Calculated properties

| Compound | Functional | Atomic volume [Å³ per atom] | measured |
|---|---|---|---|
| perfluoronaphthalene (C10F8) | LDA | 11.1 | volume 11.76 Å³/atom (100 K, diffraction) |